HSE predicts that the tin tungsten oxide SnWO$_5$ (I4mm, #107) (at 20 GPa) has a calculated smallest direct gap of 1.573 eV.
GGA-PBE predicts that barium iron tantalate (P4/mmm, #123) (spins alternating (110) planes) has a largest spin moment on one atom of 3.787 μB and an energy relative to the ferromagnetic start of -81.84 meV per Fe atom.
GGA-PBE predicts that the calcium hafnium zirconium oxide Ca$_2$HfZrO$_6$ (P4/mmm, #123) has a volume of 14.0 Å³/atom.
DFT-LDA gives ordered W$_{0.75}$Mo$_{0.25}$O$_3$ (Pmm2, #25) a calculated band gap of 0.16 eV.
MS2 predicts that L12 TiPt3 (Pm-3m) (-2.4% biaxial strain in the (001) plane) has a density of states within about 0.2 eV of the Fermi level of 0.331 states/eV per atom and a mean Fermi velocity of 3.220 10⁵ m/s.
GGA-PBEsol gives HfSi$_2$O$_6$ (C2, #5) a static dielectric constant of 4.9.
Experiment gives unstrained MgSiO3 (R-3) a highest zone-centre phonon of 802 cm⁻¹ (powder, 293 K, Raman spectroscopy). GGA-PBEsol predicts that akimotoite (magnesium metasilicate) (R$\bar{3}$, #148) (+3% biaxial strain in the (0001) plane, other dimensions held) (remark: without LO-TO splitting) has a highest zone-center phonon of 728 cm-1.
GGA-PBEsol predicts that Li$_4$PCl (R$\bar{3}$m, #166) (-4.5% biaxial strain in the (0001) plane, other dimensions held) (remark: without LO-TO splitting) has a highest zone-center phonon of 535 cm-1.
GGA-PBEsol predicts that Cd$_2$Zn$_2$LaNaP$_4$ (Pm, #6) (+3% uniaxial strain along [010], other dimensions held) has a mean distance to the nearest neighbour of 2.599 Å, a shortest distance from Cd to its first shell of neighbours of 2.550 Å and a longest distance from Cd to its first shell of neighbours of 2.640 Å.
GGA-PBEsol gives zincite (zinc(II) oxide) (remark: doubtful: it includes the strain energy of another functional's geometry) an energy relative to the P42/mnm structure of -30.95 meV/atom.
GGA-PBE predicts that Y3Sc2AlN6 (P3m1) (P3m1 order with 14% unlike pairs) has a lattice constant a of 3.300 Å, a lattice constant c of 16.05 Å, a density of 5.130 g/cm³ and a mean distance to the nearest neighbour of 2.312 Å.
PBE+rVV10L predicts that a freestanding sheet of barium tin oxide Ba$_3$SnO$_4$ (remark: doubtful) has an electron affinity of 2.44 eV.
MACE-MPA-0 (machine-learned potential) predicts that the copper scandium aluminum oxide Cu$_2$ScAlO$_4$ (P$\bar{6}$m2, #187) has a volume of 11.7 Å³/atom.
GGA-PBE gives SiGe$_2$C (P$\bar{6}$m2, #187) a density of states within about 0.2 eV of the Fermi level of 0.284 states/eV per atom.
SevenNet-0 (machine-learned potential) predicts that CoPtNi2 (P2/m) (remark: without LO-TO splitting) has a highest zone-center phonon of 262 cm-1.
GGA-PBEsol predicts that BiCdS$_2$Cl (Pnma, #62) (-3% biaxial strain in the (100) plane) has an electron effective mass of 0.43 m_e.